According to rev-vdW-DF2, GaBNSb (Pmm2) has a volume of 17.0 Å³ per atom.
According to DFT-PBE, WNiAu (P6_3/mmc) has a largest spin moment on one atom of 0.000 μB.
At the rSCAN level, Li3MoF6 (Fm-3m) (under an applied pressure of 15 GPa) shows a largest spin moment on one atom of 2.558 μB.
At the PBE+D3(BJ) level, ScB5N6 (R32) shows a density of 2.667 g/cm³, a mean distance to the nearest neighbour of 1.508 Å, a lattice constant a of 4.624 Å, a lattice constant c of 18.47 Å and a mean distance from the Sc site to its 3 nearest neighbours of 1.951 Å.
At the DFT (LDA) level, CaSeS (Cc) shows a volume of 22.2 Å³ per atom.
At the DFT-PBEsol level, Er (Fm-3m) (+0.8% uniaxial strain along [001]) shows a density of states within about 0.2 eV of the Fermi level of 8.773 states/eV per atom, a spin polarisation near the Fermi level of -87.05 %, a largest spin moment on one atom of 2.337 μB, an energy relative to the unstrained cell of 0.125 meV/atom and a uniaxial stress, positive in tension of 0.117 GPa. Measurements on unstrained Er (phase not stated) find an ordered moment of 9 μB (for Er, 4.2 K, neutron diffraction).
At the WC level, CaCd2As2 (P-3m1) ((0001)-plane biaxial strain: +1.5%) (remark: without LO-TO splitting) shows a highest zone-center phonon of 190 cm⁻¹.
According to PBE+D3(BJ), SnPtS4 (P2/m) ((001)-plane biaxial strain: -1.5%) has a lattice constant a of 5.221 Å, a lattice constant b of 3.574 Å, a lattice constant c of 6.293 Å, a density of 6.253 g/cm³, a mean distance to the nearest neighbour of 2.424 Å and a shortest distance from Sn to its first shell of neighbours of 2.552 Å.
According to DFT-PBE, GaAl2N2As (P21) has a formation energy of -0.67 eV per atom.
According to DFT-PBE, Ti2Ir3Pt3B2 (P4mm) (under an applied pressure of 3 GPa) has a change in volume of -1.663 %.
At the DFT-PBEsol level, Ag2V3S6Te (P-62m) (+1.2% uniaxial strain along [1-100]) shows a volume of 17.1 Å³ per atom. In experiments on unstrained Ag2V3S6Te (P-62m), the volume is 17.74 Å³/atom (293 K, diffraction).
At the HSE06@PBE level, MgCdZnO3 (Cm) ((001)-plane biaxial strain: +1.5%) shows a theoretical band gap of 2.30 eV.
According to MACE-MPA-0 (machine-learned potential), EuZrO2S (P4/mmm) has a lowest optical phonon at the zone centre (negative if imaginary) of -165.8 cm⁻¹.
At the PW91+SOC level, rock-salt rubidium bromide (Fm-3m) (under an applied pressure of 1 GPa) shows a hole mass (harmonic mean over directions) of 1.266 m_e.
According to PBE0@PBE, HgZn3Se2Te2 (Pmm2) (+0.5% [100] uniaxial strain) has a theoretical smallest direct gap of 1.929 eV.
At the PET-OMat-S (machine-learned potential) level, Fe2PdPt3Ni2 (Pmmm) shows a volume of 13.1 Å³ per atom.
According to PET-MAD-S 1.6 (machine-learned potential), Au5Pd3Sn8 (P-3m1) (+1.5% (0001) biaxial strain, out-of-plane dimension fixed) has an energy relative to the unstrained cell of 5.591 meV/atom and a mean in-plane stress, positive in tension of 2.632 GPa.
According to PET-OMat-S (machine-learned potential), InBNAs (R3m) has a volume of 15.3 Å³ per atom.
At the TPSS level, Na2CrO2 (Immm) shows a density of states within about 0.2 eV of the Fermi level of 0.415 states/eV per atom, a spin polarisation near the Fermi level of 70.52 % and a largest spin moment on one atom of 3.148 μB.
According to PBE+rVV10L, InGaS2 (P-6m2) ((0001)-plane biaxial strain: +2%) has a hole mass (harmonic mean over directions) of 0.267 m_e.
According to PBE+U, Na6Ni5Ag2O10 (Cm) has a largest spin moment on one atom of 1.730 μB.
At the DFT-PBE level, Ba3SrZr2O8 (Amm2) (+1.5% [001] uniaxial strain) shows an energy relative to the unstrained cell of 1.803 meV/atom and a uniaxial stress, positive in tension of 2.167 GPa.
At the r2SCAN+rVV10 level, hexagonal Ge2Bi2Te5 (P-3m1) (-1.5% biaxial strain in the (0001) plane) shows a lattice constant a of 4.240 Å, a lattice constant c of 17.74 Å, a density of 7.221 g/cm³, a mean distance to the nearest neighbour of 2.996 Å, a shortest distance from Ge to its first shell of neighbours of 2.962 Å and a longest distance from Ge to its first shell of neighbours of 2.983 Å. In the lab, unstrained Ge2Bi2Te5 (trigonal, P-3m1) shows a = 4.3, c = 17.366 Å (293 K) and a density of 7.244 g/cm³ (calculated from lattice parameters).
According to DFT (r2SCAN), Nb2Mo3 (C2/m) (+2% [100] uniaxial strain, lateral dimensions fixed) has a mean distance to the nearest neighbour of 2.768 Å, a shortest distance from Mo to its first shell of neighbours of 2.747 Å and a longest distance from Mo to its first shell of neighbours of 2.839 Å.